Calculated properties

Task: estimate the vdW-DF3-opt1 result for a tetragonal Cu2SiSe4(101) slab (I-42m) (film thickness 18.9 Å).
Answer: vacuum work function 5.6 eV

Task: estimate the r²SCAN result for a rhombohedral Ga4BP5(11-20) slab (R3m) (film thickness 7.4 Å).
Answer: electron affinity (EA) 4.3 eV

Task: estimate the OFR2 result for a neutral Rh_{Yb} center in C15 Rh2Yb (periodic cell with 24 atoms) (remark: doubtful; 4f moments left out).
Answer: M_tot per cell 0.919 μB

Q: What does GGA-PBEsol give for Sn substituting for In (site 4 of 4) in ScIn4N5 (Cm) (1 in 12)?
A: The calculated largest eigenvalue gap in the neighborhood of the Fermi level is 0.471 eV and the calculated gap between the highest occupied and lowest unoccupied levels is 0.000 eV.

Q: What does DFT-LDA give for rhombohedral ZnPS3 (R-3)?
A: The calculated largest eigenvalue gap in the neighborhood of the Fermi level is 1.921 eV and the calculated gap between the highest occupied and lowest unoccupied levels is 1.921 eV.
As measured, ZnPS3 (C2/m) has an optical gap of 3.3 eV (taking the gap as direct, at room temperature, from a Tauc plot of absorption, on a single crystal).

Q: What does r2SCANh give for a F_{O} center (site 2 of 2) in tetragonal titanium tin oxide TiSn2O6 (P42/mnm) (1/24 substitution)?
A: The calculated largest eigenvalue gap in the neighborhood of the Fermi level is 2.618 eV, the calculated gap between the highest occupied and lowest unoccupied levels is 0.551 eV, the M_tot per cell is 1 μB and the largest single-site spin moment (m_max) is 0.702 μB.

Q: What does HSE give for a neutral Al_{Cr} center in hexagonal titanium chromium aluminum carbide TiCrAlC (P-6m2) (32-atom supercell, referenced to the pure elements) (remark: doubtful: it includes the strain energy of another functional's geometry)?
A: The ΔEf is -4.6 eV.

Task: estimate the PBEsol+DMFT result for a two-dimensional crystal of monoclinic manganese nickel sulfide MnNiS4 (C2/m) (layer number N = 1).
Answer: long-time d-shell moment in the paramagnet (maximum over sites) 2.856 μB and largest instantaneous d-shell moment m_inst 3.140 μB

Task: estimate the r2SCAN+SOC result for a neutral V_{P} center (site 1 of 2) in monoclinic ordered LaP0.8Sb0.2 (C2/m) (periodic cell with 30 atoms).
Answer: D(E) averaged from about 0.4 eV below to about 0.4 eV above EF 0.282 states/eV per atom

Task: estimate the r²SCAN result for a Ga_{Si} center (site 6 of 6) in orthorhombic Si3C4 (Imm2) (Ga doping level: 8.33%).
Answer: D(E) averaged from about 0.4 eV below to about 0.4 eV above EF 0.067 states/eV per atom

Q: What does r²SCAN give for a neutral Ag_{Co} center in tetragonal CoAgCu3 intermetallic (I4mm) (periodic cell with 25 atoms)?
A: The M_tot per cell is 7.28 μB and the largest single-site spin moment (m_max) is 1.880 μB.

Q: What does r2SCAN+SOC give for monoclinic Ca3Zn2Ga9 intermetallic (C2/m)?
A: The D(E) averaged from about 0.4 eV below to about 0.4 eV above EF is 0.312 states/eV per atom.

Task: estimate the HSE06+D3(BJ) result for Pd3Se4 (C2/m).
Answer: calculated energy gap 0.0 eV

Q: What does HSE give for Pd substituting for Cd in Ag2CdSiS4 (Pmn21) (1 in 4)?
A: The calculated largest eigenvalue gap in the neighborhood of the Fermi level is 1.181 eV and the calculated gap between the highest occupied and lowest unoccupied levels is 0.879 eV.
Experiment gives undoped Ag2CdSiS4 (Pmn21) a band gap of 2.56 eV (powder, diffuse reflectance).

Task: estimate the GGA-PBEsol result for a (0001) thin film of Ag3Sn intermetallic (t ≈ 7 Å, outermost Sn atoms replaced with Pb).
Answer: vacuum work function 4.4 eV

Q: What does r²SCAN give for tetragonal Sn4PbSeTe4 (I4/mmm)?
A: The unit cell dimension a is 4.463 Å, the c-axis length is 31.97 Å, the mass density is 6.632 g cm⁻³, the nearest-neighbor distance averaged over all atoms is 3.133 Å and the average distance from Se to its 6 nearest neighbors is 3.130 Å.

Q: What does MACE-MPA-0 (machine-learned potential) give for tetragonal Zr5Mo intermetallic (P4/mmm)?
A: The bulk elastic modulus is 99 GPa.

Q: What does r²SCAN give for the (110) face of tetragonal La4YGa5 intermetallic (P4/mmm) (film thickness 10.3 Å)?
A: The vacuum work function is 2.9 eV.

Task: estimate the MACE-MPA-0 (machine-learned potential) result for hexagonal ordered Sc2CS0.5Se0.5 (P-6m2).
Answer: formation energy per atom -1.3 eV/atom

Q: What does r²SCAN give for a Ni_{Au} center (site 1 of 2) in tetragonal VAu3 intermetallic (I4/mmm) (1/24 substitution)?
A: The D(E) averaged from about 0.4 eV below to about 0.4 eV above EF is 0.699 states/eV per atom, the spin polarisation of the electronic states near the Fermi level is -1.60 %, the M_tot per cell is 0.316 μB and the largest single-site spin moment (m_max) is 2.582 μB.

Q: What does HSE give for a Fe_{Pb} center in orthorhombic lead oxide PbO2 (Pnma) (1/8 substitution)?
A: The D(E) averaged from about 0.4 eV below to about 0.4 eV above EF is 0.079 states/eV per atom, the spin polarisation of the electronic states near the Fermi level is 8.08 %, the M_tot per cell is 2.983 μB and the largest single-site spin moment (m_max) is 2.413 μB.

Task: estimate the DSH result for beta-GaSe (P63/mmc).
Answer: calculated largest eigenvalue gap in the neighborhood of the Fermi level 1.861 eV and calculated gap between the highest occupied and lowest unoccupied levels 1.861 eV
In experiments on GaSe (P63/mmc), the band gap is 1.94 eV (photoconductivity onset).

Q: What does GGA-PBEsol give for HfRhNiSn (F-43m)?
A: The atomic volume is 16 Å^3/atom.

Q: What does r²SCAN give for an In_{Si} center in orthorhombic barium gallium silicide Ba2Ga3Si (Fmmm) (1/4 substitution)?
A: The D(E) averaged from about 0.4 eV below to about 0.4 eV above EF is 0.455 states/eV per atom.

Task: estimate the DSH result for K substituting for Rb in RbCuO2 (C2/c) (1 in 8).
Answer: calculated largest eigenvalue gap in the neighborhood of the Fermi level 5.460 eV and calculated gap between the highest occupied and lowest unoccupied levels 5.460 eV

Task: estimate the HSE result for a (010) thin film of SrAg2In5 intermetallic (about 12 Å thick, orientation given in the ordered crystal's axes, with lead in place of the outermost indium).
Answer: vacuum work function 3.7 eV

Q: What does r²SCAN give for the (010) face of orthorhombic CoPt5 intermetallic (Cmmm) (film thickness 11.6 Å)?
A: The nearest-neighbor distance averaged over all atoms is 2.679 Å, the film thickness t from the outermost nuclear positions is 9.592 Å and the shortest interatomic distance d_min is 2.641 Å.

Q: What does DFT-LDA give for a neutral Sc vacancy in LaScAl4 (C2/m) (36-atom cell)?
A: The D(E) averaged from about 0.4 eV below to about 0.4 eV above EF is 0.560 states/eV per atom.

Q: What does HSE give for the (100) surface of SrHfPt (P4/nmm) (4.7 Å film)?
A: The vacuum work function is 2.3 eV.

Task: estimate the RS-DDH result for a Hf_{Ca} center in K2NiF4-type Ca2SiO4 (I4/mmm) (1/10 substitution).
Answer: calculated largest eigenvalue gap in the neighborhood of the Fermi level 4.709 eV and calculated gap between the highest occupied and lowest unoccupied levels 2.479 eV

Q: What does HSEsol give for a tetragonal ordered Mg0.5Hg0.25Zn0.25Se(100) slab (I-42m) (film thickness 11.9 Å)?
A: The calculated energy gap is 2.2 eV.

Q: What does optB86b-vdW give for a H_{O} center in alpha-cristobalite SiO2 (P41212) (1/32 substitution)?
A: The M_tot per cell is 1 μB and the largest single-site spin moment (m_max) is 0.275 μB.